DFT results

Compound	Symmetry	Case	measured	Method	V/N [Å3/atom]
zinc beryllium sulfide ZnBe2S3	No. 9	-	-	HSE06	16.0
Fe6SiN2	No. 162	at 15 GPa	-	PBEsol	9.8
calcium thallium arsenide CaTl2As2	No. 194	-	-	optPBE-vdW	30.0
IrCo6Pt intermetallic	No. 187	-	-	PBEsol	11.5
NbRh intermetallic	No. 51	-	volume 15.25 Å³/atom (diffraction)	r2SCAN	15.7
magnesium iridium oxide MgIr2O6	No. 113	-	-	N12	10.5
barium lanthanum manganese oxide BaLaMnO4	No. 107	-	-	PET-OMat-S (machine-learned potential)	15.0
C12H8AuN5O3	No. 5	-0.75% biaxial strain in the (001) plane	-	PET-OMat-S+D3(BJ) (machine-learned potential)	11.1
C2H12Al2N2	No. 14	-	-	r²SCAN+D3(BJ)	9.4
Nb7Ni intermetallic	No. 166	-	-	GFN1-xTB (tight binding)	18.6
ZnGeO3	No. 148	-	-	PBEsol	10.1
La4AsPTe2	No. 25	-3% biaxial strain in the (001) plane	-	PBEsol	29.0
CClN	No. 107	at 4 GPa	CClN (Pmmn) at ambient pressure: volume 21.63 Å³/atom (diffraction)	HSE06+D3	18.2
Zn2GaMg	Pmma	-1% uniaxial strain along [001]	-	MACE-MPA-0 (machine-learned potential)	17.2
MgLaIrGe2	I-4m2	+2.4% uniaxial strain along [001]	-	TPSS	19.9
Pb4SSe2Te	Fmmm	-	-	PBEsol	28.9
Ba5Se2S2Te	Immm	-	-	PET-OMat-S (machine-learned potential)	37.3
V4N	Pm-3m	-1% biaxial strain in the (110) plane	-	PBEsol	11.7
CaAu2Sn7	I4/mmm	+2.25% uniaxial strain along [001]	-	PBEsol	25.7
Nb2SeS	Cm	+2% biaxial strain in the (001) plane	-	r2SCAN	17.2
barium zirconium titanium oxide BaZrTi2O7	No. 5	-	-	rigid-ion Morse (force field)	15.2
Sr2GeO4	No. 70	-	-	rigid-ion Morse (force field)	16.6
Al3B2Sb5	I-4m2	-	-	HSE06	24.4
hafnium zirconium nitride Hf2Zr3N4	No. 164	+1.5% biaxial strain in the (0001) plane	-	PBEsol	13.2
magnesium indium hydride MgInH5	No. 71	-	-	HSE06	12.2
TaW2 intermetallic	No. 194	-	-	vdW-DF3-opt1	17.2
rhenium platinum sulfide RePt3S8	No. 12	-	-	rev-vdW-DF2	18.2
RbNbO3	R3m	-	RbNbO3 (P-1): volume 17.27 Å³/atom (diffraction)	r²SCAN+D3(BJ)-ATM	13.6
Ti2Pd3 intermetallic	No. 63	-	volume 15.33 Å³/atom (diffraction)	EAM (force field)	16.3
HfTiAsP	No. 186	-	-	r2SCAN	17.5
cesium rubidium palladium selenide CsRbPdSe2	No. 12	C2/m order with 43% unlike pairs	-	HSE06	31.3
TiMo2Si3Ge3	No. 5	+1.2% uniaxial strain along [010]	-	PET-OMAD-S (machine-learned potential)	14.3